Benchmark for LaCo2Ge2 (I4/mmm)

Debye temperature: measured: 370 K (single crystal, calorimetric, relaxation calorimetry) | calculated: r2SCAN 370 K
Lattice constant c: measured: 10.26 Å (powder X-ray diffraction) | calculated: r2SCAN 10.49 Å; PBEsol 10.3 Å; PBE 10.45 Å
Lattice constant a: measured: 4.11 Å (powder X-ray diffraction) | calculated: PBEsol 4.006 Å; r2SCAN 4.025 Å; PBE 4.068 Å